| Compound | Space group | System | Functional | Remark | Result | measured |
|---|---|---|---|---|---|---|
| ordered Cd0.75Hg0.25Se | Pmn21 | Ga_Hg center, sublattice concentration 1/4 | DFT-r2SCAN | - | ΔE_sub -0.10 eV | - |
| Ca4Au2Ge | R-3m | (10-11) surface, 8.6 Å film | DFT-HSE06 | - | workfunction 2.62 eV | - |
| Ga2CuAsSe2 (100) surface | Cmc21 | 11.9-Å-thick slab | r2SCAN+D3(BJ)-ATM | - | E_vac − E_VBM 4.70 eV | - |
| RhIrCs4Br10 | I4/mmm | - | DFT-PBEsol | - | ΔHf -1.20 eV per atom | - |
| L12 Fe3Ge | - | - | DFT-PBEsol | - | near-Fermi-level density of states (DOS, window half-width ≈ 0.4 eV) 0.936 states/eV per atom; DOS spin polarization near EF -54.29 %; maximum local spin moment 2.147 μB | ordered moment 2.2 μB (for Fe, magnetization and Mossbauer spectroscopy) |
| CdPb4S5 (001) surface | Immm | 10.3-Å-thick slab | HSE12s | - | CBM depth below vacuum 4.21 eV | - |
| Al2Rh3Mo | P4/mmm | - | OFR2 | - | near-Fermi-level density of states (DOS, window half-width ≈ 0.2 eV) 0.386 states/eV per atom | - |
| VCo3 | Pm-3m | Sb substituting for Co, 1 in 24 | DFT (LDA) | doubtful: it includes the strain energy of another functional's geometry | ΔE_sub 1.05 eV | - |
| CaSrNI (11-20) surface | R-3m | 5.8-Å-thick slab | DFT-r2SCAN | - | E_vac − E_VBM 2.99 eV | - |
| ScLa3As4Te4 | Pm | - | DFT-HSE06 | - | calculated band gap 0.37 eV | - |
| BaSnF6 | Fm-3m | (001) surface, 13.6 Å film | DFT (LDA) | doubtful: it includes the strain energy of another functional's geometry | γ_surf 0.28 J m⁻² | - |
| Ti6Ir7Al16 | Fm-3m | Ni substituting for Al (13-fold site), 1 in 16 | AM05 | doubtful: it includes the strain energy of another functional's geometry | ΔE_sub 1.18 eV | - |
| AuPt9Rh2 | P4/mmm | Co_Rh center, sublattice concentration 1/4 | vdW-DF2 | - | near-Fermi-level density of states (DOS, window half-width ≈ 0.4 eV) 1.610 states/eV per atom; DOS spin polarization near EF -3.33 %; total magnetization of the cell 1.053 μB; maximum local spin moment 2.085 μB | - |
| Mg6LaCu2 | P4/mmm | Mn substituting for Cu, 12.5% Mn | PBEsol+DMFT | - | largest long-lived d-shell local moment in the paramagnetic state 3.554 μB; largest unscreened (instantaneous) d-shell local moment 3.663 μB | - |
| HfTi4C5 | I4/m | (100) surface, 10.3 Å film | r2SCAN+D3(BJ)+SOC | doubtful: it includes the strain energy of another functional's geometry | γ_surf 2.98 J m⁻² | - |
| vacancy-ordered double perovskite Cs2TeBr6 | Fm-3m | neutral Te vacancy, 36-atom cell | DFT-HSE06 | - | calculated widest DOS gap near the Fermi level EF 2.103 eV; calculated ε(lowest unoccupied) − ε(highest occupied) 2.103 eV | undoped Cs2TeBr6 (Fm-3m): optical gap 2.2 eV (optical) |